Benchmark for CsK2Fe3(P2O7)2Cl (P-1)

Volume. Calculations give 14.96 Å³/atom with r2SCAN+U. In the lab it is 14.91 Å³/atom (293 K, diffraction).